Computed values

Measurements on CuFeO(PO4) (Pnma) find a volume of 10.77 Å³/atom (diffraction). PBEsol predicts that CuFeO(PO4) [C2/c] has a volume per atom of 11 Å³/atom. r2SCAN gives Pd3Se2S4 [C2/c] a mass per unit volume of 4.94 g/cm^3, an energy above the lowest-energy combination of other phases of 23 meV per atom and a cohesive energy of 3.56 eV atom⁻¹. r2SCAN gives Tl3YF6 [P21/c] a ΔHf of -2.9 eV atom⁻¹. r2SCAN gives Y3IrI3 [P21/m] a ΔHf of -1.3 eV atom⁻¹. r2SCAN predicts that LiMn3CrO8 [R3m] has a theoretical band-gap energy of 1.2 eV. PBE predicts that GdScSi2 [Pmn21] has a volume per atom of 20 Å³/atom. PBE predicts that Ba(OH)Cl·2H2O [P4/nmm] has a total magnetic moment per atom of 0.0 μ_B/atom. r²SCAN+U predicts that MgZnVO4 [P4122] has a ΔHf of -2.5 eV atom⁻¹. r²SCAN, with polar phonons by Feynman's polaron predicts that Li2CrO4 [Fd-3m] has a mp* (large electron polaron) of 6.393 m₀ and a m_pol* (large hole polaron) of 4.204 m₀. r²SCAN+U gives Co2Sc3F15 [P2/m] a theoretical minimum direct band gap of 2.37 eV. r2SCAN predicts that La8Ni2Sb5 [I-4] has a ΔHf of -1.0 eV atom⁻¹. r2SCAN predicts that La2AlCrO6 [Fm-3m] has a modulus of rigidity of 130 GPa and a modulus of elasticity in tension of 322 GPa. r²SCAN+rVV10 predicts that Cu3Ni2S12 [P2/m] (remark: the magnetic order is undecided) has a total magnetic moment per atom of 0.1 μ_B/atom. r²SCAN+rVV10 gives Fr2ZrCdPo4 [C2] a mass per unit volume of 6.74 g/cm^3 and an energy above the lowest-energy combination of other phases of 14 meV per atom. PBE predicts that Cs4S [P63/mmc] has a theoretical band-gap energy of 0.0 eV. PBE predicts that KHf3O5N [Pmc21] has a theoretical band-gap energy of 3.0 eV.